## triclinic C11H20N2O3 [P1, #1]
HSE06+BSE results
exciton binding energy (lowest direct state): 3.388 eV
lowest dipole-allowed exciton energy: 4.875 eV
n_BSE(589 nm): 1.685

## Sc3Fe2Ru6Ni [R-3m], on the lattice of Sc3Fe2Co6Ni
PBEsol+DMFT results
largest lasting magnetic moment of any d shell in the paramagnetic regime: 0.873 μ_B
largest equal-time local magnetic moment of any d shell: 1.930 μ_B
mass enhancement m*/m: 1.627

## Sn4H6Cl10Ge4 [P-1]
HSE06+D3 results
calculated minimum direct band gap: 3.671 eV

## monoclinic Pb6S5Se [C2/m, #12]
TPSS results
calculated band-gap energy: 0.43 eV

## monoclinic ordered Si2Se2.5S0.5 [C2/m, #12]
GGA-PBEsol results
V/N: 19.9 A^3/atom

## tetragonal AlTlIr4Mn2 [P4/mmm, #123]
GGA-PBEsol results
remark: not the ground state
elastic tensor component C11: 338.3 GPa
elastic tensor component C12: 136.0 GPa
elastic tensor component C13: 187.9 GPa
elastic tensor component C33: 323.8 GPa
elastic tensor component C44: 100.2 GPa
Poisson's ratio (Voigt–Reuss–Hill average): 0.312

## trigonal Al2MgGeO6 [P-3m1, #164], biaxially strained by -2.4% in the (0001) plane
HSE06+D3 results
lattice parameter a: 2.878 Å
c: 14.24 Å
ρ: 4.014 g/cc
mean nearest-neighbour distance: 1.802 Å
smallest first-neighbour distance of aluminum: 1.682 Å
distance from aluminum to the furthest atom in its first coordination sphere: 1.776 Å

## double perovskite Ba2LiO6I
BEEF-vdW results
remark: doubtful
hole eff. mass (directional harmonic avg.): 1.687 m₀

## LiHg2AlSe4 [I-4]
r²SCAN+D3(BJ) results
hole eff. mass (directional harmonic avg.): 0.398 m₀

## monoclinic C2H4N2O2 [P2_1/c, #14]
r²SCAN results
remark: doubtful: it includes the strain energy of another functional's geometry
formation energy from the elements: -0.46 eV/atom
lab value: formation enthalpy = -331 kJ/mol, or -0.3431 eV/atom (from enthalpy of combustion)

## rhombohedral CoLa2 [R-3m, #166], constrained to the La2Rh lattice
DFT-LDA results
electronic density of states near the Fermi level (within about 0.2 eV): 1.076 states/eV per atom
average band velocity magnitude at EF: 3.451 10⁵ m/s

## trigonal RaSb2O6 [P-31m, #162], biaxially strained by +3% in the (0001) plane
GGA-PBEsol results
calculated band-gap energy: 2.27 eV

## rhombohedral PbCdCl6 [R-3, #148]
GGA-PBEsol results
modulus of rigidity (Hill average): 12.56 GPa
Young's modulus E in the Hill approximation: 31.87 GPa
elastic tensor component C11: 34.70 GPa
elastic tensor component C12: 10.87 GPa
elastic tensor component C13: 18.76 GPa

## tetragonal SnCd2La5 [I4/mcm, #140]
DFT-LDA results
electronic density of states near the Fermi level (within about 0.4 eV): 1.307 states/eV per atom

## orthorhombic Rh2Cr [Pnma, #62]
MACE-MPA-0 (machine-learned potential) results
remark: without LO-TO splitting
ω_max(Γ): 224 cm⁻¹

## trigonal Al6YBN8 [P3m1, #156]
HSE results
ρ: 3.641 g/cc
mean nearest-neighbour distance: 1.850 Å
lattice parameter a: 3.117 Å
c: 20.25 Å
⟨d⟩ from the Y site to its 4 NNs: 2.147 Å